First-principles data

| Formula | Space group | Case | Method | Bulk modulus [GPa] | measured |
|---|---|---|---|---|---|
| tetragonal NbTaCo$_2$ | P4/mmm, #123 | - | SevenNet-0 (machine-learned potential) | 173 | - |
| tetragonal Mg$_2$GePBr$_3$ | P4/mmm, #123 | - | PET-OMAD-S (machine-learned potential) | 50 | - |
| B1 LaN | - | - | PBE | 123 | bulk modulus = 135 GPa (rocksalt (B1), powder, 300 K, high-pressure XRD) |
| orthorhombic CdS | Cmcm, #63 | constrained to the MnS lattice | r2SCAN | 68 | unstrained CdS (hexagonal, P63mc): bulk modulus = 59 GPa (293 K, polycrystal average from single-crystal data) |
| BaCa3 | Fm-3m | - | PBE+SOC | 14 | - |
| rhombohedral Mn$_2$ZrTiO$_6$ | R3, #146 | - | PET-OMat-S (machine-learned potential) | 142 | - |
| trigonal Se | P3121 | - | r2SCAN | 14 | bulk modulus = 9.1 GPa (hexagonal, 298 K) |
| rhombohedral MgZnSe$_2$ | R3m, #160 | - | PBEsol | 55 | - |
| trigonal Al$_4$Se$_3$S | P3m1, #156 | - | PET-MAD-S 1.6+D3(BJ) (machine-learned potential) | 33 | - |
| B1 ZnTe | - | - | PBE | 55 | ZnTe (F-43m): bulk modulus = 50.9 GPa |
| trigonal InGaAsBi | P3m1, #156 | - | SevenNet-l3i5 (machine-learned potential) | 37 | - |
| zinc-blende ZnS | F$\bar{4}$3m, #216 | - | PW91 | 71 | bulk modulus = 77.6 GPa (zincblende) |